Sr3AsCl3 (Pm-3m) (temperature: 300, doping: 20) was studied in r²SCAN with spin-orbit coupling, where its conductivity effective mass at an electron concentration of 10²⁰ cm⁻³ and 300 K equals 0.52 m0, its doping-optimized n-type power factor at room temperature for a 10 fs scattering time equals 11.5 μW/(cm K²), its n-type PF_max (best axis, 300 K, τ = 10 fs) equals 11.5 μW/(cm K²), its transport effective mass of holes for p = 10²⁰ cm⁻³ at room temperature equals 0.60 m0, its p-type PF_max (300 K, τ = 10 fs) equals 5.5 μW/(cm K²) and its best-axis power factor S²σ at optimal hole doping at room temperature for a relaxation time of 10 fs equals 5.5 μW/(cm K²).
Within DFT-HSE06, B20 RuGe (P2₁3, no. 198) is found to have a calculated minimum direct energy gap of 0.70 eV. As measured, it has a band gap of 0.15 eV (B20 cubic, ceramic, electrical resistivity).
Within DFT-PBE, TmNi₃BeB (P6/mmm, no. 191) is found to have a K0 of 154 GPa.
Within DFT-r2SCAN, Cu3PS4 (I-42m) is found to have a volume of 17 Å^3/atom. When Cu3PS4 (Pmn21) is measured, the volume is 17.52 Å³/atom (diffraction).
K₃CeF₇ (Pmn2₁, no. 31) was studied in r²SCAN+U, where its volume equals 18 Å^3/atom.
SrCu₂SiS₄ (I4̄2m, no. 121) was studied in DFT-r2SCAN, where its ΔHf equals -1.0 eV atom⁻¹.
Within r²SCAN+U fit to orders, Monte Carlo, CsCoF4 (P4/mmm) is found to have a T_N (fit to magnetic configurations) of 251 K.
Within DFT-PBE, KAg₂VSe₄ (I4̄2m, no. 121) is found to have a theoretical density of 4.63 g/cc, a cohesive energy of the solid of 3.27 eV atom⁻¹ and an electronic DOS g(EF) of 0.01 per eV per atom.
Li₄Cu₂PdO₅ (Pmmm, no. 47) was studied in DFT-r2SCAN, where its volume equals 11 Å^3/atom.
MgMnAl₂O₆ (R3, no. 146) was studied in r²SCAN+U, where its G equals 139 GPa and its modulus of elasticity in tension equals 345 GPa.
Within DFT-r2SCAN, LiInSn (P6₃mc, no. 186) is found to have a volume of 25 Å^3/atom. Experimentally, LiInSn (F-43m) has a volume of 24.80 Å³/atom (diffraction).
Co₂Ga (P6₃/mmc, no. 194) was studied in DFT-PBE, where its ΔHf equals 0.0 eV atom⁻¹.
Within PBEsol, harmonic, BaMg₄GeSb₂ (P4/mmm, no. 123) (element: Ba) is found to have a lowest Γ-point optical phonon frequency (PBEsol, negative if imaginary) of 51 cm⁻¹, a PBEsol wavenumber of the highest mode at q = 0 with no LO-TO correction of 301 cm⁻¹, a lowest phonon frequency at cell-doubling q-points (PBEsol, negative if imaginary) of 24 cm⁻¹, a PBEsol frequency of the most unstable phonon mode (negative, or 0 if no mode is unstable) of 0 cm⁻¹, a maximum lattice vibrational frequency at the PBEsol level of 313 cm⁻¹ and a PBEsol mean phonon frequency ⟨ω⟩ of 155 cm⁻¹.
Within DFT-PBE, CaGe₂F₆ (P4₂/m, no. 84) is found to have a net magnetization of 0.0 μB per atom.
Within r²SCAN+U, Na2Co(CO3)2 (R-3) is found to have a ΔHf of -1.8 eV atom⁻¹.
TiTaC₂ (R3̄m, no. 166) was studied in DFT-r2SCAN, where its G equals 223 GPa and its modulus of elasticity in tension equals 536 GPa.
Within DFT-PBE, HoPt₂Ge₂ (I4/mmm, no. 139) (remark: 4f levels left out) is found to have a calculated VBM–CBM gap of 0.0 eV.
2H-CoO₂H was studied in DFT-PBE, where its volume equals 8 Å^3/atom. Experimentally, it has a volume of 7.77 Å³/atom (diffraction).
LuAl(BO₃)₂ (C2, no. 5) was studied in DFT-r2SCAN, where its volume equals 10 Å^3/atom.
BaSb₂ (P2₁/m, no. 11) was studied in r²SCAN+rVV10, where its theoretical density equals 5.97 g/cc, its energy above the convex hull of competing phases equals -8 meV atom⁻¹, its cohesive energy of the solid equals 3.51 eV atom⁻¹ and its electronic DOS g(EF) equals 0.09 per eV per atom.
Within DFT-HSE06, LiCuBr₄ (P1̄, no. 2) is found to have a calculated VBM–CBM gap of 0.1 eV.
SrEu(CO₃)₂ (P3m1, no. 156) was studied in r²SCAN+U, with Eu²⁺ and U = 5 eV, where its Eg (r2SCAN+U, 4f electrons included) equals 2.77 eV.
Within r²SCAN+rVV10, Na₂PbCl₆ (P2₁/c, no. 14) is found to have a volume of 25 Å^3/atom.
Within r²SCAN+U, Na₂CoTcO₄ (P2/m, no. 10) is found to have a ΔHf of -1.7 eV atom⁻¹.